C6H12O12·2H2O (P-1): calculated and measured properties

Volume
- expt.: 7.50 Å³/atom (295 K, diffraction)
- calculated, rVV10: 7.365 Å³/atom
- calculated, MACE-MPA-0+D3(BJ) (machine-learned potential): 7.869 Å³/atom
- calculated, r²SCAN+rVV10: 7.15 Å³/atom
- calculated, PET-OMAD-S+D3(BJ) (machine-learned potential): 6.923 Å³/atom
- calculated, r²SCAN+D3(BJ): 7.236 Å³/atom
- calculated, HSE06+D3: 7.188 Å³/atom
- calculated, PET-MAD-S 1.6+D3(BJ) (machine-learned potential): 7.22 Å³/atom